DFT results

L12 PtNi₃ by PBEsol => density of states within about 0.2 eV of the Fermi level 1.646 states/eV per atom, mean Fermi velocity 2.531 10⁵ m/s, spin polarisation near the Fermi level -67.45 %, largest spin moment on one atom 0.762 μB
Y₂LuScO₆ (P6̄m2) by PBEsol => bulk modulus 156 GPa
Ba3Ti2SnO9 (Cmmm), -2.4% uniaxial strain along [100] by PBE (remark: doubtful) => hole mass (harmonic mean over directions) 1.198 m_e
W2S3Se (P3m1), at 3 GPa by PBE+D3(BJ) => volume 17 Å³/atom
Ti₂TaNb₃N₆ (Cm) by PBE => shortest distance from Ta to its first shell of neighbours 2.121 Å, longest distance from Ta to its first shell of neighbours 2.215 Å
ScFe₃Mn₃Sn₆ (P6mm) by SevenNet-0 (machine-learned potential) => shear modulus (Hill average) 36.05 GPa, Young's modulus (Hill average) 95.90 GPa, elastic constant C11 143.6 GPa, elastic constant C12 66.29 GPa, elastic constant C13 59.61 GPa, elastic constant C33 192.8 GPa
SrHoFe₂O₅ (P4/nmm) by PBE+U => volume 13 Å³/atom
Pd₂Ge (P6₃/mmc), 4.5 GPa by SevenNet-0 (machine-learned potential) => volume 15 Å³/atom
RbO4Cl (Cmcm) by PBE (remark: doubtful: it includes the strain energy of another functional's geometry) => energy of formation -0.6 eV/atom; vs experimental value: RbO4Cl (Pnma): formation enthalpy = -104.5 kcal/mol, or -0.75526 eV/atom (298 K)
MgSnN2 (R3m) by LDA => volume 14 Å³/atom
NaCl-type strontium telluride, -0.8% isotropic strain within the (001) plane by PBEsol (remark: doubtful) => mean electron mass 0.32 m_e
rhombohedral germanium selenide (R3m) by GW (G₀W₀@PBE) (remark: doubtful: the step to a band edge, which was taken from another method's bands, may not hold here) => computed band gap 0.2 eV; vs experimental value: GeSe (Pnma): band gap = 1.0 eV (single crystal, optical absorption)
MoSSe, nanosheet, +3% in-plane biaxial strain by LDA (remark: doubtful) => electron affinity 4.6 eV
GaAlNP (P3m1), 1.5 GPa by PBEsol => lowest optical phonon at the zone centre (negative if imaginary) 66.14 cm⁻¹
Lu2CoAl3 (P63/mmc) by PBE => largest spin moment on one atom 0.000 μB
MoFeCu₂ (Pmmm) by rSCAN (remark: doubtful: it includes the strain energy of another functional's geometry) => energy of formation 0.3 eV/atom
Pt₃Cu₃Al₂ (R3̄m) by PBEsol+SOC => density of states within about 0.2 eV of the Fermi level 0.336 states/eV per atom
CsCl-type TiRu by PET-OMat-S (machine-learned potential) => volume 15 Å³/atom; vs experimental value: volume = 14.47 Å³/atom (diffraction)
O1-NiO2 (P-3m1), -0.5% biaxial strain in the (0001) plane by PBE0 => computed band gap 3.0 eV
Ag2Cu3 (R-3m) by EAM (force field) => elastic constant C44 31.75 GPa, Poisson's ratio (Hill average) 0.374, longitudinal speed of sound in a polycrystal 4.051 km/s, transverse speed of sound in a polycrystal 1.817 km/s, elastic Debye temperature 250.9 K
AuPdNi₂ (I4̄m2) by LDA => net moment 0.3 μB/atom
LaBiRu₂O₆ (R3) by MACE-MPA-0 (machine-learned potential) => energy of formation -1.7 eV/atom
2H-WSe2 (P63/mmc) by PBE+D3(BJ) => volume 20 Å³/atom; vs experimental value: volume = 20.26 Å³/atom (diffraction)
W₄SSe₇ (Pm), +0.5% isotropic strain within the (001) plane by PET-OMAD-S+D3(BJ) (machine-learned potential) => energy relative to the unstrained cell 0.739 meV/atom, mean in-plane stress, positive in tension 1.280 GPa
WHfIr2O8 (Pmmm) by PBE => energy of formation -1.7 eV/atom
SnGe (Cm), -1% biaxial strain in the (001) plane by PBE => density of states within about 0.2 eV of the Fermi level 0.429 states/eV per atom, energy relative to the unstrained cell 1.758 meV/atom, mean in-plane stress, positive in tension -1.044 GPa
PtCoNi₂Si₄ (Pm), +0.8% uniaxial strain parallel to [010] by PBEsol => longest distance from Si to its first shell of neighbours 2.599 Å, mean transverse strain -0.325 %
dititanium nitride (P3̄m1) by SevenNet-0 (machine-learned potential) (remark: without LO-TO splitting) => top optical phonon 437 cm-1
ThPd₂H₂ (P6/mmm) by optB86b-vdW => density of states within about 0.2 eV of the Fermi level 0.428 states/eV per atom
germanium, 3 GPa by HSE06 (remark: doubtful: the step to a band edge, which was taken from another method's bands, may not hold here) => computed band gap 0.8 eV
CdZn₃O₄ (P3m1), +1.5% isotropic strain within the (0001) plane by MACE-MPA-0 (machine-learned potential) => energy relative to the unstrained cell 3.079 meV/atom, mean in-plane stress, positive in tension 2.405 GPa
MgGeO₂ (P4mm) by r2SCAN => computed smallest direct gap 2.364 eV